Computed values

Formula & Space group & System & Method & Remark & Result & observed \\
\hline
ScRu3C & Pm-3m & - & MS2 & - & computed energy gap 0.00 eV & - \\
antiperovskite lithium oxybromide & - & - & r2SCAN & - & density 3.139 g cm⁻³; nearest-neighbor distance averaged over all atoms 2.140 Å; lattice parameter a 3.953 Å; average distance between Br and its 12 nearest neighbours 2.795 Å & a = 4.056 Å (diffraction) \\
Cd2Hg2S2TeSe & Pm & SL with (m, n) = (2, 2) & PBE & - & E_f -0.36 eV per atom & - \\
K2TlInO2Se2 & Pmm2 & 2 + 2 superlattice & PBEsol & - & computed energy gap 0.00 eV & - \\
CoIr & R-3m & SL with (m, n) = (1, 1) & PBE & not the ground state & ρ0λ averaged over transport directions 4.311 10⁻¹⁶ Ω m²; ab-plane ρ × λ 4.209 10⁻¹⁶ Ω m²; ρλ figure of merit for c-axis transport 4.531 10⁻¹⁶ Ω m² & - \\
SrNaInHg & P4/mmm & 2 + 2 superlattice & PBE & - & cell volume per atom 30.1 Å^3/atom & - \\
Ti2Te2P & - & two-dimensional structure, bilayer, one layer rotated by 180°, Te directly above P & LDA & - & computed energy gap 0.00 eV & - \\
WSeTe & - & two-dimensional structure, 2L, parallel, top-layer Se over bottom-layer W & PBE & - & computed minimum vertical band gap 0.902 eV & - \\
ScAlN2 & C2/m & - & SevenNet-0 (machine-learned potential) & - & cell volume per atom 10.2 Å^3/atom & - \\
Cd4TeSSe2 & P2/m & SL with (m, n) = (2, 2) & PET-OMat-S (machine-learned potential) & - & E_f -0.42 eV per atom & - \\
gallium selenide & - & two-dimensional structure, two monolayers stacked with a 180° twist, selenium over hollow sites & PBE+D3(BJ) & - & electron affinity χ 3.99 eV & - \\
TiGeSi & F222 & - & r2SCAN & - & cell volume per atom 14.9 Å^3/atom & - \\
Cs2Pb2Br3Cl3 & R-3m & 1 + 1 superlattice & PBE & - & hole eff. mass (directional harmonic avg.) 0.143 m_0 & - \\
FeWSi2 & Amm2 & - & RPBE & - & density of states within about 0.4 eV of the Fermi energy 0.607 states/eV per atom; degree of spin polarisation around EF -11.30 %; maximum spin magnetic moment on a single atom 1.061 Bohr magnetons & - \\
Zr4CN3 & C2/m & - & SCAN & - & density of states within about 0.4 eV of the Fermi energy 0.282 states/eV per atom & - \\
gallium(II) sulfide & - & two-dimensional structure, 2L, parallel, top-layer S over bottom-layer Ga & LDA+SOC & - & ionization potential 6.14 eV & - \\
HfSeTe & C2/m & - & PBE+D3(BJ) & - & density of states within about 0.4 eV of the Fermi energy 0.189 states/eV per atom & - \\
ScSbSeTe2 & - & two-dimensional structure, bilayer, one layer rotated by 180°, Te directly above Sc & PBE+D3(BJ) & - & interlayer binding energy of the bilayer 0.410 J/m2 & - \\
GdGeSn & I-4m2 & - & PBE & - & cell volume per atom 26.0 Å^3/atom & - \\
L21 Co2MnTi & - & - & PBE & - & density of states within about 0.4 eV of the Fermi energy 0.559 states/eV per atom; degree of spin polarisation around EF 48.54 %; maximum spin magnetic moment on a single atom 3.114 Bohr magnetons & - \\
HfMgZn4 & Pmma & SL with (m, n) = (2, 2) & PBE & - & average distance between Hf and its 16 nearest neighbours 3.072 Å & - \\
NbVO4 & Cmmm & 1 + 1 superlattice & PBEsol & - & E_f -2.59 eV per atom & - \\
CdZnSSe & R3m & - & PBE & - & E_f -0.65 eV per atom & - \\
tin disulfide & - & two-dimensional structure, two monolayers in the same orientation, sulfur above sulfur & LDA & - & electron affinity χ 5.45 eV & - \\